Simulation summary

* CeCo2Ge2 (space group I4/mmm): PBEsol volume per atom 15.8 Å³/atom
* YLuSi$_{2}$ (space group Pm): HSE06 volume per atom 20.8 Å³/atom
* Sc$_{2}$MnGe$_{2}$ (space group P4/mbm): PET-OMat-S (machine-learned potential) (remark: not the ground state) volume per atom 17.6 Å³/atom
* bct Si (space group I4/mmm): r²SCAN volume per atom 21.2 Å³/atom [expt.: Si (Fd-3m): volume 20.02 Å³/atom (298 K, diffraction)]
* Zr$_{4}$Rh$_{3}$Co (space group Pm): PBEsol volume per atom 17.2 Å³/atom
* InAl$_{2}$P$_{2}$As (space group Cm): HSE06 volume per atom 22.9 Å³/atom
* Mo$_{2}$Rh$_{2}$Pt$_{5}$ (space group C2/m): PET-MAD-S 1.6 (machine-learned potential) volume per atom 14.9 Å³/atom
* GaAl$_{4}$Sb$_{5}$ (space group I$\bar{4}$m2): PBEsol volume per atom 29.2 Å³/atom
* CdAs$_{2}$ (space group Pna2$_{1}$): r²SCAN volume per atom 27.5 Å³/atom
* Ca$_{3}$FeO$_{4}$ (space group Pm$\bar{3}$m): PET-OMat-S (machine-learned potential) volume per atom 13.3 Å³/atom
* YGaF$_{6}$ (space group Fm$\bar{3}$m): r²SCAN volume per atom 16.7 Å³/atom
* Au$_{2}$Cu$_{2}$Sn (space group P4/mbm): PET-OMat-S (machine-learned potential) volume per atom 17.0 Å³/atom
* CsHfTe2 (space group R3m): r²SCAN volume per atom 34.3 Å³/atom
* Ba$_{2}$Ag$_{3}$HgGa$_{6}$ (space group P$\bar{6}$m2): PET-MAD-S 1.6 (machine-learned potential) volume per atom 22.2 Å³/atom
* L12 NbRu3 (space group Pm-3m): r²SCAN volume per atom 14.5 Å³/atom
* IrAlO$_{4}$ (space group Cmmm): HSE06 volume per atom 9.7 Å³/atom
* WInO$_{4}$ (space group P$\bar{3}$m1): HSE06 volume per atom 19.0 Å³/atom
* Rb2AgNbS4 (space group Fddd): r2SCAN+D3(BJ)-ATM volume per atom 29.2 Å³/atom [expt.: volume 29.60 Å³/atom (diffraction)]
* NbPt$_{6}$Ni$_{2}$ (space group C2/m): r²SCAN volume per atom 14.5 Å³/atom
* Pb$_{4}$SnSSe$_{4}$ (space group I4/m): PET-MAD-S 1.6 (machine-learned potential) volume per atom 28.6 Å³/atom
* Hf$_{2}$ZrPt$_{2}$Se$_{10}$ (space group Cm): HSE06+D3 volume per atom 24.5 Å³/atom
* Ti$_{2}$Ta$_{2}$Co$_{3}$RuAl$_{8}$ (space group Fmm2): PET-OMat-S (machine-learned potential) volume per atom 15.0 Å³/atom
* GeSi5C2 (space group P3m1): PET-OMAD-S (machine-learned potential) volume per atom 14.8 Å³/atom
* KPtF$_{6}$ (space group R$\bar{3}$): SevenNet-0 (machine-learned potential) volume per atom 15.4 Å³/atom